First-principles data

crystal & space group & case & theory & remark & result & expt. \\
\hline
InGaPAs & P2221 & - & DFT (LDA) & - & volume 23.4 Å³/atom & - \\
AgCu5 & Cmmm & - & EAM (force field) & - & shear modulus (Hill average) 18.84 GPa; Young's modulus (Hill average) 53.44 GPa; Poisson's ratio (Hill average) 0.418; longitudinal speed of sound in a polycrystal 3.842 km/s; transverse speed of sound in a polycrystal 1.440 km/s; elastic Debye temperature 207.1 K & - \\
Zn2LaAs2 & P-3m1 & - & DFT-PBEsol & - & bulk modulus 77 GPa & - \\
Mg2Mn5Se2Te5 & R3m & - & DFT-PBEsol & not the ground state & formation energy -0.22 eV/atom & - \\
In5AlAs2Sb4 & P3m1 & - & MACE-MPA-0 (machine-learned potential) & without LO-TO splitting & highest zone-center phonon 289 cm-1 & - \\
Mg6HfO8 & Fm-3m & - & r2SCAN+D3(BJ) & - & hole mass (harmonic mean over directions) 1.923 m_e & - \\
delafossite LaCuO2 & - & +2.4% (0001) biaxial strain & DFT-PBEsol & without LO-TO splitting & highest zone-center phonon 646 cm-1 & unstrained LaCuO2 (3-layer polytype, R-3m): highest zone-centre phonon 652 cm⁻¹ (powder, Raman) \\
Ga2SSe2 & Imm2 & - & DFT-PBEsol & - & formation energy -0.59 eV/atom & - \\